DFT results

Sr2YNpS6 (space group P21/c) by r²SCAN+rVV10 => volume 25 Å³ per atom
Y3CP (space group Cmcm) by r²SCAN => volume 21 Å³ per atom
Ba2PbOsO6 (space group P-1) by r²SCAN => volume 16 Å³ per atom
Tl3NpF8 (space group Pm-3m) by r²SCAN => volume 19 Å³ per atom
VFe5Rh6 (space group P2/m) by r²SCAN => volume 13 Å³ per atom
Ca3Al (space group Cmcm) by r²SCAN => volume 35 Å³ per atom
Hf2ZrRh4Si4 (space group Immm) by r²SCAN => volume 15 Å³ per atom
Pr2RuOsP2O2 (space group P-4m2) by r²SCAN => volume 17 Å³ per atom
C15H13CdN3O5S (space group P-1) by r²SCAN+rVV10 => volume 10 Å³ per atom
Ca3AgAl3Si2 (space group P-62m) by r²SCAN => volume 21 Å³ per atom
ThOs4P12 (space group Im-3) by r²SCAN => volume 16 Å³ per atom
lanthanum diantimonide (space group P21/c) by r²SCAN+rVV10 => volume 31 Å³ per atom
Y2CrB6 (space group Pbam) by r²SCAN => volume 11 Å³ per atom
Ce2NiGa10 (space group I4/mmm) by r²SCAN => volume 19 Å³ per atom
Ca2Au4GaAl3 (space group P-4m2) by r²SCAN => volume 20 Å³ per atom
Pt2CuIn (space group I4/mmm) by r²SCAN => volume 15 Å³ per atom
CrPt12Cu3 (space group P4/mmm) by r²SCAN => volume 15 Å³ per atom
Ra2SmReO6 (space group Fm-3m) by r²SCAN => volume 16 Å³ per atom
Mg2Fe3As (space group R-3m) by r²SCAN => volume 15 Å³ per atom
C20H28Cu3N4O16 (space group P-1) by r²SCAN+rVV10 => volume 9 Å³ per atom
LaPuZn2As2O2 (space group P4mm) by r²SCAN => volume 19 Å³ per atom
NaSn (space group I41/acd) by r²SCAN => volume 30 Å³ per atom [measured: volume 29.85 Å³/atom (295 K, diffraction)]
Sc6GeTe5 (space group C2/m) by r²SCAN => volume 25 Å³ per atom
In2USnTe4 (space group P2/m) by r²SCAN+rVV10 => volume 33 Å³ per atom